## triclinic CdAlCl4 (P-1)
hybrid DFT (HSE06) results
theoretical Eg: 3.9 eV

## ilmenite sodium bismuthate(V) (R-3)
hybrid DFT (HSE06) results
theoretical Eg: 2.6 eV
measured: optical gap 2.6 eV (at an unstated temperature)

## tetragonal AgICl4 (I4/mcm)
r2SCAN+D4 results
theoretical Eg: 1.6 eV

## orthorhombic SrZn2 (Imma)
DFT (PBEsol) results
theoretical Eg: 0.0 eV

## tetragonal CuAlP4 (P4_3)
DFT (r2SCAN) results
theoretical Eg: 1.1 eV

## monoclinic HgHCO2 (C2/m)
HSE06+D3 results
theoretical Eg: 4.4 eV

## orthorhombic GaAlN2 (Pmn2_1)
hybrid DFT (HSE06) results
theoretical Eg: 4.0 eV

## cubic CuAlO2 (cuprous aluminate) (Fd-3m)
hybrid DFT (HSE06) results
theoretical Eg: 1.7 eV

## trigonal SrCu4Se4 (P-3m1)
DFT (r2SCAN) results
theoretical Eg: 0.0 eV

## monoclinic BiPtNbO5 (Pm)
hybrid DFT (HSE06) results
theoretical Eg: 2.4 eV

## monoclinic ZnAl2As4 (P2_1)
DD-r2SCANH with spin-orbit coupling results
theoretical Eg: 1.9 eV

## orthorhombic Na4ZrTe4 (Pnma)
hybrid DFT (HSE06) results
theoretical Eg: 2.7 eV